Simulation summary

alpha-ZnP2 (P43212)
functional: DD-r2SCANH with spin-orbit coupling
calculated band gap E$_g$: 2.20 eV
observed: band gap = 2.21 eV (optical spectra)

zincblende MgS
functional: HSE06
calculated band gap E$_g$: 4.59 eV

V2Al3 (C2/m)
functional: r²SCAN
calculated band gap E$_g$: 0.00 eV

RbVO$_3$ (Pbcm)
functional: HSE06
calculated band gap E$_g$: 4.69 eV
observed: band gap = 3.1 eV (powder, 295 K, diffuse reflectance)

HfSnO4 (P2/c)
functional: DD-RSH-CAM with spin-orbit coupling
calculated band gap E$_g$: 6.48 eV

MgBe$_2$Se$_3$ (Cmc2$_1$)
functional: TASK
calculated band gap E$_g$: 5.08 eV

Sr$_3$Y$_2$Ge$_3$O$_{12}$ garnet
functional: HSE06
calculated band gap E$_g$: 5.05 eV

Ga$_2$Se$_5$ (I4/m)
functional: G0W0 with spin-orbit coupling
calculated band gap E$_g$: 2.44 eV